DFT results

Within GW (G0W0@PBEsol), TiPtSi [F-43m] (-2.4% biaxial strain in the (001) plane) is found to have a computed direct band gap of 2.256 eV.

Within DFT (PBE), Ta4Nb4As3P5 [Pm, #6] is found to have a V/N of 16.6 Å^3/atom.

Within rev-vdW-DF2, Ga3AlN3Sb [P3m1, #156] (+2% biaxial strain in the (0001) plane) is found to have a mean density of states in a window of roughly ±0.2 eV centred on EF of 0.124 states/eV per atom, a strain energy per atom of 10.61 meV atom⁻¹ and an average in-plane stress (tensile positive) of 5.433 GPa.

Pb3SnRu2O9 [P4/mmm, #123] (-2% biaxial strain in the (100) plane) was studied in DFT (PBEsol), where its V/N equals 12.4 Å^3/atom.

Within DFT (PBEsol), B2 ZnY is found to have a mean density of states in a window of roughly ±0.2 eV centred on EF of 1.122 states/eV per atom and an average Fermi velocity of 3.055 10⁵ m/s.

Within DFT (r2SCAN), YSc2AlN4 [R-3m, #166] is found to have an enthalpy of formation of -1.85 eV/atom.

Within GFN1-xTB (tight binding), Mo2Si5C7 [R3m, #160] (+2% biaxial strain in the (0001) plane) is found to have a computed VBM–CBM gap of 0.00 eV.

MgHfO3 [Cmce, #64] was studied in LAK, where its average electron effective mass equals 0.60 m0.

A two-dimensional (2D) nanosheet of ZrRe2O8 was studied in DFT (PBEsol) (remark: doubtful), where its average distance from each atom to its closest neighbor equals 1.796 Å, its thickness d from the bottommost to the topmost atom equals 7.091 Å and its mean distance between the rhenium site and the 4 closest atoms equals 1.780 Å.

Within DFT (PBEsol), Sc5InN6 [Cmmm] (-3% biaxial strain in the (001) plane) is found to have a lattice parameter along the a axis of 4.362 Å, a lattice parameter b of 13.11 Å, a lattice constant c of 4.584 Å, a density of 5.370 g/cc, an average distance from each atom to its closest neighbor of 2.156 Å and a shortest Sc–neighbor distance in the first coordination shell of 2.116 Å.

A two-dimensional (2D) nanosheet of AsSbSTe2 (+3.2% biaxial strain in its plane) was studied in r2SCAN+D3(BJ) (remark: doubtful), where its E_vac − E_VBM equals 6.03 eV.

Within rigid-ion Morse (force field), MgZnO2 [P3m1, #156] (+1.5% biaxial strain in the (0001) plane, other dimensions held) is found to have a strain energy per atom of 5.059 meV atom⁻¹ and an average in-plane stress (tensile positive) of 4.403 GPa.

Within DFT (PBE), a two-dimensional (2D) nanosheet of VS2 (on the lattice of NbS2) is found to have an average distance from each atom to its closest neighbor of 2.416 Å, a thickness d from the bottommost to the topmost atom of 2.905 Å and a mean distance between the vanadium site and the 6 closest atoms of 2.416 Å.

Within SevenNet-0 (machine-learned potential), Eu2OSe [R-3m, #166] is found to have a compression modulus of 63 GPa.

Cu3Au-type CdPt3 was studied in r2SCAN+rVV10, where its compression modulus equals 221 GPa.

In3P2As [P3m1] (P3m1 order with 33% unlike pairs) was studied in DFT-LDA, where its computed direct band gap equals 0.215 eV.

Within SevenNet-l3i5 (machine-learned potential), In2AlGaN4 [Pm] is found to have an enthalpy of formation of -0.38 eV/atom.

Within BLYP, MgTiO3 [Pm-3m, #221] (at 8 GPa) is found to have a lowest zone-centre optic mode frequency (negative when imaginary) of -235.7 1/cm.

Measurements on ZnS (P63mc) find a = 3.82, c = 50.08 Å (16-layer polytype, diffraction). Measurements on ZnS (wurtzite, P63mc) find a density of 4.1 g/cm³ (synthetic). Within DFT (PBEsol), ZnS [P63mc, #186] (started as P63mc) is found to have a lattice parameter along the a axis of 3.789 Å, a lattice constant c of 49.52 Å, a density of 4.206 g/cc, an average distance from each atom to its closest neighbor of 2.320 Å and a d_min(Zn–any atom) of 2.319 Å.

Within PBE+U, SrCr2Nb2O9 [Cmc21, #36] is found to have an enthalpy of formation of -2.79 eV/atom.

Within DFT (r2SCAN), SrN2 [I4/mmm, #139] is found to have a V/N of 15.2 Å^3/atom.

Within MACE-MPA-0 (machine-learned potential), ZrTi3O8 [P2, #3] (-0.8% uniaxial strain along [001]) is found to have a strain energy per atom of 0.499 meV atom⁻¹ and a uniaxial stress σ (positive in tension) of -1.793 GPa.

Within r2SCAN+rVV10, AlBNAs [P3m1] is found to have a V/N of 14.6 Å^3/atom.

PtNi3Si4 [Cmc21, #36] (+0.8% uniaxial strain along [010]) was studied in DFT (PBE), where its longest Ni bond length in the first coordination shell equals 2.811 Å and its mean ε_trans equals -0.247 %.

Within PET-OMat-S (machine-learned potential), CrMo5N6 [P-3m1] (remark: without LO-TO splitting) is found to have a top zone-centre optical mode of 560 1/cm.

In experiments on unstrained Si3N4 (amorphous), the band gap is 5.0 eV (approximate value). beta-Si3N4 (+2.4% uniaxial strain along [1-100]) was studied in LDA (VWN), where its computed VBM–CBM gap equals 4.24 eV.

Within DFT (PBEsol), Ba2SnTiO6 [P4/mmm] is found to have a V/N of 13.4 Å^3/atom.

Within DFT (PBE), Na2Li2TeSe3 [P3m1, #156] (at 1 GPa) is found to have a relative change in volume ΔV/V0 of -3.710 %.

Re2N3F3 [C2, #5] was studied in rev-vdW-DF2 (remark: doubtful), where its mean density of states in a window of roughly ±0.2 eV centred on EF equals 0.124 states/eV per atom.

PbPdS2 [Imma, #74] (at 8 GPa) was studied in DFT (r2SCAN), where its V/N equals 19.4 Å^3/atom.

Within DFT (PBE), SrPbRu2O6 [Amm2, #38] (remark: doubtful: it includes the strain energy of another functional's geometry) is found to have an enthalpy of formation of -1.42 eV/atom.

In2Sb2SeTe5 [Cm, #8] was studied in r2SCAN+D3(BJ), where its mean density of states in a window of roughly ±0.2 eV centred on EF equals 0.225 states/eV per atom.